Simulation summary

* AsPRh (P1): OFR2 computed max. energy gap near EF 0.514 eV, computed HOMO-LUMO gap 0.514 eV
* HP2-silicon(IV) sulfide, Ge substitutional on S (Ge_S) (site 3 of 6), 1/24 substitution: B3LYP computed max. energy gap near EF 3.203 eV, computed HOMO-LUMO gap 3.203 eV
* B2CaH16N4 (C2/m), neutral interstitial N (N_i), 69-atom supercell: RS-DDH computed max. energy gap near EF 4.550 eV, computed HOMO-LUMO gap 3.725 eV, total spin moment per cell 1 μB, maximum site-projected spin moment 0.096 μB
* lanthanum scandium oxide (P21/m), neutral Sc-on-La antisite (Sc_La), 30-atom supercell: TASK computed max. energy gap near EF 5.585 eV, computed HOMO-LUMO gap 5.585 eV; vs lab value: undoped LaScO3 (Pnma): band gap 6.0 eV (onset of optical conductivity)
* As2Ge2Te5 (P-3m1): HSE06 hybrid DFT computed max. energy gap near EF 0.475 eV, computed HOMO-LUMO gap 0.475 eV
* zircon gadolinium orthovanadate, Zr substitutional on Gd (Zr_Gd), 1/6 substitution: r2SCAN meta-GGA computed max. energy gap near EF 2.962 eV, computed HOMO-LUMO gap 0.000 eV
* Pb2SeSn2Te3 (P1), Sb substitutional on Se (Sb_Se), 1/4 substitution: r2SCAN meta-GGA computed max. energy gap near EF 0.239 eV, computed HOMO-LUMO gap 0.000 eV
* Bi2Sb4Se4Te5 (P1), Ge substitutional on Sb (Ge_Sb) (site 3 of 4), 1/8 substitution: HSE06+D3(BJ) computed max. energy gap near EF 0.260 eV, computed HOMO-LUMO gap 0.000 eV
* La4N2Se3 (C2/c), Cl substitutional on Se (Cl_Se) (14-fold site), 1/12 substitution: AM05 computed max. energy gap near EF 1.652 eV, computed HOMO-LUMO gap 0.000 eV
* LaNa2SbTe4 (P2/m): RS-DDH computed max. energy gap near EF 1.326 eV, computed HOMO-LUMO gap 1.326 eV
* H4IN phase III, Br substitutional on I (Br_I), 1/8 substitution: optB86b-vdW computed max. energy gap near EF 3.641 eV, computed HOMO-LUMO gap 3.641 eV
* Tl3TaS3Se (R3m), Hg substituting for Tl, 1 in 12: GGA-PBEsol computed max. energy gap near EF 1.113 eV, computed HOMO-LUMO gap 0.000 eV
* Cu2S2Se2SiZn (C2), Mn substitutional on Cu (Mn_Cu), 1/8 substitution: HSE06 hybrid DFT (remark: doubtful: the moment doesn't fit the electron count, so bands are partly filled on this k-mesh) computed max. energy gap near EF 1.836 eV, computed HOMO-LUMO gap 0.000 eV, total spin moment per cell 4.5 μB, maximum site-projected spin moment 4.084 μB
* Hf2S5Se3Zr2 (P3m1): HISS computed max. energy gap near EF 1.599 eV, computed HOMO-LUMO gap 1.599 eV
* Ba3Ca3As2P4 (P-62m), Lu substituting for Ba, 11.1% Lu: HSE06 hybrid DFT computed max. energy gap near EF 0.298 eV, computed HOMO-LUMO gap 0.000 eV
* Hf2Se6Sn, vanadium substitutional on Sn in a sheet, 1/4 substitution: HSE06 hybrid DFT computed max. energy gap near EF 0.901 eV, computed HOMO-LUMO gap 0.901 eV, total spin moment per cell 1 μB, maximum site-projected spin moment 1.148 μB
* ClO3SeSm (Pnma): HSEsol (remark: doubtful) computed max. energy gap near EF 3.767 eV
* Al5PSb4 (Imm2), neutral Sb-on-P antisite (Sb_P), 70-atom supercell: HISS+SOC computed max. energy gap near EF 1.533 eV, computed HOMO-LUMO gap 1.533 eV
* chalcopyrite zinc germanium diarsenide, Ti substitutional on Ge (Ti_Ge), 1/10 substitution: DD-r2SCANH computed max. energy gap near EF 1.148 eV, computed HOMO-LUMO gap 1.148 eV; vs lab value: undoped ZnGeAs2 (I-42d): band gap 1.16 eV (thermal gap, extrapolated to 0 K, conductivity)
* AuO (I41/a): HSE06 hybrid DFT computed max. energy gap near EF 1.304 eV, computed HOMO-LUMO gap 1.304 eV
* Mg3MnO4 (Pmmm): GGA-PBEsol computed max. energy gap near EF 1.451 eV, computed HOMO-LUMO gap 1.451 eV
* Ge3HfO8 (C2/m): revTPSS computed max. energy gap near EF 2.222 eV, computed HOMO-LUMO gap 2.222 eV
* Ge2N2O (Cmc21): HSE06 hybrid DFT computed max. energy gap near EF 4.450 eV, computed HOMO-LUMO gap 4.450 eV
* Cd3PbS4 (Pm), neutral O interstitial (O_i), 32-atom supercell: WC computed max. energy gap near EF 0.627 eV, computed HOMO-LUMO gap 0.000 eV